First-principles data

Compound & Space group & Case & observed & Theory & Remark & Result \\
\hline
MgWSe$_4$ & P2/c & - & - & TPSS & - & density of electronic states g(E) within roughly 0.4 eV on either side of the Fermi level 0.281 states/eV per atom \\
Sr$_2$SnO$_4$ & Cmce & vanadium atom occupying a strontium lattice site, x_V = 25% & undoped Sr2SnO4 (Cmce): optical gap 4.6 eV (roughly, at an unstated temperature, by optical absorption) & PBEsol & doubtful & calculated maximum bandgap in the neighbourhood of the Fermi energy 0.749 eV \\
MgAu$_7$Al$_2$(110) slab & I4/mmm & film 6.4 angstroms in thickness & - & PBEsol & doubtful & density of electronic states g(E) within roughly 0.2 eV on either side of the Fermi level 0.282 states/eV per atom \\
YPt$_2$Cu & P4/mmm & neutral yttrium-on-copper antisite, vs. pure elements, 32 atoms/cell & - & PET-MAD-S 1.6 (machine-learned potential) & - & formation energy -0.2 eV \\
alpha-As2Te3 & C2/m & Fe substituting for As (6-fold site), 1 in 12 & - & r2SCAN+rVV10 & - & total magnetic moment per cell 5.002 μ_B; largest atomic spin magnetic moment 3.567 μ_B \\
Ag$_2$CdGeS$_4$(100) slab & I$\bar{4}$2m & film 8.4 angstroms in thickness & - & PBEsol & - & EA 5.2 eV \\
Ca$_2$Co$_2$GeN & Immm & - & - & MACE-MPA-0 (machine-learned potential) & - & mean atomic volume 17 Å^3/atom \\
MgPt$_2$In & P4/mmm & iron atom occupying a platinum lattice site, 1 out of 16 & - & r2SCAN+rVV10 & - & energy of substitution 1.9 eV \\